First-principles data

1. PuIn₂ (space group Cmmm, No. 65): PET-OMat-S (machine-learned potential) (remark: not the ground state) enthalpy of formation -0.27 eV per atom
2. Li₃Bi (lithium bismuthide) (space group P6₃/mmc, No. 194): r²SCAN enthalpy of formation -0.65 eV per atom; vs observed: Li3Bi (BiF3 type (D0_3), Fm-3m): formation enthalpy -224 kJ/mol (298 K)
3. Cd₂HgZnS₄ (space group Cm, No. 8): r²SCAN0 theoretical VBM–CBM gap 2.57 eV
4. Ca₅TaSb₃O₁₅ (space group P3m1, No. 156): mBJ reciprocal of the direction-averaged inverse hole effective mass 2.022 mₑ
5. CsBi4Te6 (space group C2/m), -1% biaxial strain in the (100) plane: HSE lattice constant a 52.44 Å, b-axis lattice constant 4.364 Å, length of lattice vector c 14.53 Å, mass density 7.037 g cm⁻³, mean nearest-neighbour distance 3.100 Å, shortest Bi–X distance (X in the first shell) 2.965 Å; vs observed: CsBi4Te6 (C2/m): a = 51.92, b = 4.402, c = 14.512 Å (single crystal, 293 K, single-crystal X-ray diffraction, on the paper's own axes); unstrained CsBi4Te6 (C2/m): density 7.088 g/cm³ (single crystal, 293 K, X-ray density, single-crystal X-ray diffraction)
6. MgVF₆ (space group C2/m, No. 12): r²SCAN average volume per atom 13.1 Å^3/atom
7. LaPtAu₂ (space group C2/c, No. 15), at 1.5 GPa: AM05 average volume per atom 20.8 Å^3/atom
8. CdMg7S6Se2 (space group P3m1): r²SCAN enthalpy of formation -1.50 eV per atom
9. La₄Bi₃Te (space group P2/c, No. 13): GGA-PBEsol enthalpy of formation -1.22 eV per atom
10. VMo₂Si₃C₆ (space group P3m1, No. 156), +1% uniaxial strain along [1-100]: mBEEF average volume per atom 11.2 Å^3/atom
11. TiV₃In₂Ge₂ (space group P3m1, No. 156): r²SCAN+rVV10 theoretical VBM–CBM gap 0.00 eV
12. FeAgCu₂ (space group I4̄m2, No. 119): HSEsol net magnetization 0.85 Bohr magnetons per atom
13. YTaN₂ (space group P3m1, No. 156), P3m1 order with 38% unlike pairs: SCAN+rVV10 (remark: doubtful: it includes the strain energy of another functional's geometry) enthalpy of formation -1.58 eV per atom
14. CGa₄Cl₆O (space group R3m, No. 160): rVV10 lowest optical-branch frequency at the BZ center (negative for an imaginary mode) -57.26 cm-1
15. Co₂Cu₇ (space group P3̄1m, No. 162): r²SCAN net magnetization 0.38 Bohr magnetons per atom
16. HfZrSe2Te2 (space group Cm): r²SCAN-L (remark: doubtful: it includes the strain energy of another functional's geometry) enthalpy of formation -1.23 eV per atom